DFT results

compound, space group, theory, remark, result, experimental value
Mn5Si3-type Zr5Si3, -, RPBE//rev-vdW-DF2, -, heat of formation -0.8 eV/atom, formation enthalpy -138 kcal/mol (298 K)
hexagonal tungsten carbide (WC), "P-6m2, No. 187", RPBE on rescaled r2SCAN geometries, -, heat of formation -0.2 eV/atom, formation enthalpy -9.1 kcal/mol (hexagonal)
PdBr2, C2/c, optB88-vdW//rev-vdW-DF2, not checked against measurements; counts from a falsely ferromagnetic state of an element; has imaginary modes, heat of formation (from solid Pd and Br₂ gas) -0.6 eV/atom, -
cubic niobium carbide (NbC), "Fm-3m, No. 225", PBEsol on rescaled r2SCAN geometries, -, heat of formation -0.6 eV/atom, formation enthalpy -140.7 kJ/mol (298 K)
C54-titanium disilicide, -, RPBE//rev-vdW-DF2, -, heat of formation -0.5 eV/atom, formation enthalpy -160 kJ/mol (mass spectrometry)
Rh2B, Pnma, RPBE//rev-vdW-DF2, not checked against measurements, heat of formation -0.2 eV/atom, -
orthorhombic molybdenum tetraiodide (MoI4), "Cmc2_1, No. 36", RPBE//rev-vdW-DF2, not checked against measurements; open d shells are described poorly without a U, heat of formation (from solid Mo and I₂ gas) -0.1 eV/atom, -
monoclinic vanadium(II) bromide (VBr2), "C2/m, No. 12", r2SCAN+rVV10//rev-vdW-DF2, not checked against measurements; open d shells are described poorly without a U, heat of formation (from solid V and Br₂ gas) -1.5 eV/atom, -
hexagonal Ni5P2, "P6_3cm, No. 185", rev-vdW-DF2, not checked against measurements; has imaginary modes, heat of formation (from solid Ni and black phosphorus) -0.5 eV/atom, -
tetragonal niobium trialuminide (NbAl3), "I4/mmm, No. 139", r2SCAN+rVV10 on rescaled r2SCAN geometries, -, heat of formation -0.5 eV/atom, -